Simulation summary

According to GGA-PBEsol, the (110) face of rock-salt titanium(III) nitride [Fm-3m] (10.4 Å thick film) has a density of electronic states g(E) within roughly 0.2 eV on either side of the Fermi level of 0.451 states/eV per atom.
According to rev-vdW-DF2, GeBi2Te4 [R-3m] has an enthalpy of formation of -0.2 eV atom⁻¹. Experiment gives it a formation enthalpy of -114 kJ/mol, or -0.169 eV/atom.
According to r²SCAN, the (10-10) face of wurtzite aluminum monophosphide (13.4 Å thick film) has a γ_surf of 0.9 J/m^2.
According to PW91, the (0001) face of C40 niobium disilicide [P6222] (6.6 Å thick film) has an electron work function of 4.1 eV. When NbSi2 (P6222) is measured, the work function is 4.19 eV (298 K).
At the GGA-PBEsol level, the (111) face of dicesium hexachloroiridate [Fm-3m] (17.5 Å thick film) shows a density of electronic states g(E) within roughly 0.2 eV on either side of the Fermi level of 0.760 states/eV per atom, an electron spin polarization in an energy window around EF of -84.90 % and a largest single-site spin moment (m_max) of 0.602 Bohr magnetons.
According to r²SCAN, Li4Cu3AgS4 [I-42m] has an enthalpy of formation of -0.8 eV atom⁻¹.
At the GGA-PBEsol level, the (101) face of collapsed tetragonal calcium iron arsenide (7.3 Å thick film) (remark: doubtful) shows an electron work function of 4.6 eV. When CaFe2As2 (122-type iron arsenide, I4/mmm) is measured, the work function is 2.7 eV ((001) face, photoemission spectroscopy).
According to DFT-LDA, the (100) surface of Sc3GaN4 [I4/mmm] (4.5 Å film) (remark: doubtful: it includes the strain energy of another functional's geometry) has a γ_surf of 1.3 J/m^2.